Computed values

[PET-MAD (a learned potential that was trained on r²SCAN), at its own relaxed structure and not DFT's] Ga2Y (space group P6/mmm): energy of formation = -0.78 eV per atom [experiment: formation enthalpy = -204 kJ/mol (give or take 0.024, by direct synthesis calorimetry)]